compound & space group & system & theory & remark & result & experiment \\
\hline
La$_3$Se$_4$ & I-43d & - & RPBE & - & net moment 0.0 μB per atom & - \\
fct FePt & - & - & HSE06+D3 & - & energy of formation -0.5 eV per atom & formation enthalpy = -45.9 kJ/mol (give or take 0.02) \\
Heusler Ni$_2$MnIn & - & - & vdW-DF-cx & - & spin moment of Ni 0.35 μB; spin moment of Mn 3.47 μB & ordered moment = 0.34 μB (for Ni, 15 K, XMCD), ordered moment = 3.7 μB (for Mn, 15 K, XMCD) \\
LaOBr & P4/nmm & - & GGA-PBE & it relaxed far from the starting structure & energy of formation -3.0 eV per atom & - \\
211 MAX phase V$_2$AlC & - & - & DFT-LDA & the same as without the splitting, since it is a metal in LDA & highest phonon at Γ with LO-TO splitting 736 cm⁻¹ & - \\
rock-salt AgBr & Fm-3m & - & vdW-DF-cx & - & longitudinal speed of sound 3.07 km/s; transverse speed of sound 1.22 km/s; Debye temperature 140 K & longitudinal speed of sound = 3.06 km/s (low temperature, LA phonon velocity near zone centre), Debye temperature = 140 K (calorimetric, Debye fit near T = 0.3 theta) \\
YNiSi3 & Cmmm & - & r²SCAN & - & lattice constant a 3.925 Å; lattice constant b 20.932 Å; lattice constant c 3.955 Å & a = 3.93, b = 21.021, c = 3.96 Å (single crystal, single-crystal X-ray diffraction, on the paper's own axes) \\
K2NiF4-type Sr$_2$TiO$_4$ & - & - & r2SCAN+rVV10 & - & volume 13 Å³ per atom & volume = 13.58 Å³/atom (diffraction) \\
orthorhombic I & Cmce & on the r2SCAN+rVV10 structure & r²SCAN & - & electronic permittivity 10.8 & - \\
La$_2$ZrS$_5$ & Pnma & - & RPBE & - & energy of formation -1.9 eV per atom & - \\
RbInS$_2$ & C2/c & - & r2SCAN+D4 & - & energy of formation -1.2 eV per atom & - \\
Ba4Ga4SnSe12 & P-421c & - & r²SCAN & - & volume 30 Å³ per atom & volume = 28.69 Å³/atom (153 K, diffraction) \\
Rb$_3$Sb$_2$Br$_9$ & P-3m1 & geometry: r2SCAN-rVV10 & r2SCANh & - & calculated least direct gap 2.42 eV & optical gap = 2.48 eV (at an unstated temperature) \\
ErBiW$_2$O$_9$ & Pnma & - & r2SCAN+D3 & - & volume 13 Å³ per atom & volume = 13.79 Å³/atom (293 K, diffraction) \\
CsCdAuS$_2$ & Cmme & - & revPBE+D3 & - & energy of formation -0.7 eV per atom & - \\
C15 ZrCr$_2$ & Fd-3m & - & revTPSS & - & net moment 0.0 μB per atom & - \\
rock-salt BaO & Fm-3m & - & MS2 & - & calculated least direct gap 2.15 eV & smallest direct gap = 3.98 eV (NaCl type, single crystal, 2 K, direct gap at X point) \\
rock-salt KBr & Fm-3m & - & BEEF-vdW & - & volume 39 Å³ per atom & volume = 35.69 Å³/atom (diffraction) \\
braunite (Mn$_7$SiO$_{12}$) & - & - & r2SCANh & - & volume 10 Å³ per atom & volume = 10.33 Å³/atom (diffraction) \\
BaAl4Se7 & Pc & on the r2SCAN+rVV10 structure & G₀W₀@HSE06 & - & calculated band gap 4.3 eV & - \\
CeRhAs & Pnma & - & HSEsol & - & net moment 0.0 μB per atom & - \\
Cs$_2$CuNbSe$_4$ & Fddd & - & rVV10 & - & energy of formation -1.0 eV per atom & - \\
TlTaS3 & Pnma & on the r2SCAN structure & HSE & - & calculated band gap 1.1 eV & optical gap = 0.78 eV (at an unstated temperature) \\
cubic Laves phase YRh$_2$ & - & - & HSE & - & volume 17 Å³ per atom & volume = 17.49 Å³/atom (diffraction) \\